Ag3Ba4Ge20 (Pm-3n, #223); HSEsol; cell length a 10.769 Å [observed: a = 10.847 Å (clathrate type I, 298 K)]
Al2MnO4 spinel; GGA-PBE; formation energy -2.5 eV atom⁻¹ [observed: formation enthalpy -501.4 kcal/mol, or -3.106 eV/atom (spinel, 298 K)]
Ca5B3O9F (Cm, #8); HSE; formation energy -3.1 eV atom⁻¹
pyrite-type RhSe2; PBE0; formation energy -0.5 eV atom⁻¹
geikielite (MgTiO3) (R-3), on the r2SCAN structure; DD-r2SCANH; calculated Eg 6.2 eV [observed: band gap 3.7 eV (geikielite)]
Cu; PBE0; cell length a 3.630 Å [observed: a = 3.608 Å (fcc, polycrystal, electrodeposited, 99.8% pure)]
γ′-Fe4N (Pm-3m); r2SCAN+D4; formation energy -0.1 eV atom⁻¹ [observed: formation enthalpy -11.1 kJ/mol (roaldite, 298.15 K)]
MnB4 (P21/c, #14); r2SCAN0; bulk elastic modulus 287 GPa [observed: bulk modulus 254 GPa (monoclinic, Peierls-distorted, synchrotron powder X-ray diffraction in diamond anvil cell)]
L12-ordered PtFe3; RPBE; formation energy -0.1 eV atom⁻¹
CsCl-type CsBr; vdW-DF2; formation energy -1.9 eV atom⁻¹ [observed: formation enthalpy -406 kJ/mol, or -2.1 eV/atom (298 K)]
perovskite NiKF3; rev-vdW-DF2 (remark: in its own antiferromagnetic order); magnetic moment 0.0 Bohr magnetons per atom
Cu2Cs3I5 (Pnma, #62); revPBE+D3; cell length a 10.177 Å; lattice parameter b 11.686 Å; cell length c 14.232 Å [observed: a = 10.174, b = 11.653, c = 14.362 Å (diffraction, on the paper's own axes)]
In2Li2SiS6 (Cc, #9); r2SCAN+rVV10; mean atomic volume 22 Å3/atom [observed: volume 21.87 Å³/atom (296 K, diffraction)]
calcite-type GaBO3 (R-3c, #167); HSE; mean atomic volume 9 Å3/atom [observed: volume 8.53 Å³/atom (100 K, diffraction)]
RbClO3 (R3m, #160); r2SCAN+rVV10 (remark: without LO-TO splitting); highest optical phonon frequency at Γ 942 1/cm
zircon-type YPO4; vdW-DF-cx; formation energy -3.1 eV atom⁻¹